Computed values

Within SCAN, rutile germanium dioxide ((110)-plane biaxial strain: +1.5%) is found to have a theoretical band gap of 1.34 eV. In experiments on unstrained GeO2 (rutile, P42/mnm), the band gap is 4.6 eV (single crystal, spectroscopic ellipsometry).
tellurium-I ((0001)-plane biaxial strain: -1%) was studied in PBEsol+D3(BJ), where its theoretical band gap equals 0.00 eV. In the lab, unstrained Te (P3121) shows a band gap of 0.33 eV.
Within GGA-PBEsol, LaAlGe (I41md) (+1.5% uniaxial strain along [110]) is found to have a theoretical band gap of 0.00 eV. Experiment gives unstrained LaAlGe (I41md) a band gap of 0 eV (a metal, no gap).
SnSiO4 (Cmmm) was studied in MS2, where its theoretical band gap equals 2.67 eV.
rhombohedral Pd₂Ni₅ (R3̄m, No. 166) (alternating spin-up and spin-down (112̄0) planes) was studied in GGA-PBEsol, where its theoretical band gap equals 0.00 eV.
Within HSE06+D3(BJ), orthorhombic VOCl (vanadium(III) oxychloride) (Pmmn, No. 59) ((001)-plane biaxial strain: +0.75%) is found to have a theoretical band gap of 2.45 eV. Experiment gives unstrained VOCl (orthorhombic layered oxyhalide (FeOCl type), Pmmn) a band gap of 2.0 eV (optical absorption).
A sheet of ZrPtS₂Se₂ (+0.8% in-plane biaxial strain) was studied in HSE06@PBE, where its theoretical band gap equals 1.30 eV.
hexagonal YAlO3 (P63/mmc) was studied in PBE0@PBE, where its theoretical band gap equals 5.97 eV.
Within HSE06@PBE, orthorhombic PbIn₂O₄ (Ama2, No. 40) (+0.75% [001]/[010] shear strain) is found to have a theoretical band gap of 3.61 eV.
monoclinic ordered W₀.₇₅Mo₀.₂₅Se₀.₇₅Te₁.₂₅ (Pm, No. 6) (+1.6% strain along [010], no Poisson relaxation) was studied in PBE+D3(BJ), where its theoretical band gap equals 0.00 eV.
hexagonal SnC (tin carbide) (P6₃mc, No. 186) was studied in HSE06@PBE, where its theoretical band gap equals 1.69 eV.
orthorhombic NbW₂Mo₂ (Fmmm, No. 69) was studied in SCAN, where its theoretical band gap equals 0.00 eV.
Within GGA-PBE, trigonal CaMg₂Sb₂ (P3̄m1, No. 164) (-1% uniaxial deformation along [112̄0]) is found to have a theoretical band gap of 0.80 eV.
Within GGA-PBEsol, monoclinic CaZn₂N₂ (P2/m, No. 10) is found to have a theoretical band gap of 0.00 eV. Experimentally, CaZn2N2 (crystalline CaZn2N2, P-3m1) has a band gap of 1.9 eV (powder, 300 K, optical absorption).
Within HSE06@PBE, monoclinic ordered Cd₀.₅Zn₀.₅WO₄ (P2, No. 3) (P = 5 GPa) is found to have a theoretical band gap of 4.71 eV.
trigonal Cd₃S₂Se (P3m1, No. 156) was studied in HSE, where its theoretical band gap equals 1.53 eV.
Within PBE+D3(BJ), monoclinic ordered In₀.₅Ga₀.₅S₀.₁₂₅Se₀.₈₇₅ (Pm, No. 6) (-1.2% uniaxial deformation along [010]) is found to have a theoretical band gap of 0.52 eV.
Within DFT-LDA, BaSrHfSnO6 (Pmmm) (-0.8% uniaxial strain along [010]) is found to have a theoretical band gap of 3.28 eV.
TiSn2S6 (P-3m1) (+2.4% biaxial strain in the (0001) plane) was studied in HSE, where its theoretical band gap equals 1.13 eV.
monoclinic AuAlCl₄ (C2/m, No. 12) was studied in B3LYP, where its theoretical band gap equals 2.92 eV.
marcasite-type ruthenium diarsenide was studied in GW (G0W0@PBE) (remark: doubtful: the k-points may have missed a band edge, or a crossing of bands), where its theoretical band gap equals 0.81 eV. When RuAs2 (Pnnm) is measured, the optical gap is 0.8 eV (powder, 295 K, approximate, diffuse reflectance).
Within GGA-PBEsol, monoclinic Co₂PdNiGe₄ (Pm, No. 6) (lattice parameters set to Pt₂PdNiGe₄ values) is found to have a theoretical band gap of 0.00 eV.
Within GGA-PBE, cubic YbSe (ytterbium monoselenide) (Fm3̄m, No. 225) (lattice parameters set to YbS values) (remark: doubtful; 4f levels left out) is found to have a theoretical band gap of 1.47 eV. When unstrained YbSe (Fm-3m) is measured, the band gap is 1.35 eV (lower end of a quoted experimental range).
NiAs2 (Pa-3) (on the lattice of PtAs2) was studied in HSE03, where its theoretical band gap equals 0.00 eV. Experimentally, unstrained NiAs2 (β, rammelsbergite, marcasite type, Pnnm) has a band gap of 0.05 eV (ceramic, thermal gap, approximate, from data at 400-500 K, resistivity vs temperature).